Ca2CrN3 (P-1): calculated and measured properties

Volume. Calculations give 13.53 Å³/atom with HSE, 13.79 Å³/atom with PET-OMat-S (machine-learned potential), 13.3 Å³/atom with GGA-PBEsol, 12.99 Å³/atom with DFT-LDA, 14.14 Å³/atom with GAM, 13.42 Å³/atom with r2SCAN+rVV10, 13.57 Å³/atom with r²SCAN, 13.83 Å³/atom with GGA-PBE, 13.42 Å³/atom with HISS and 13.83 Å³/atom with MACE-MPA-0 (machine-learned potential). In the lab it is 13.78 Å³/atom (173 K, diffraction).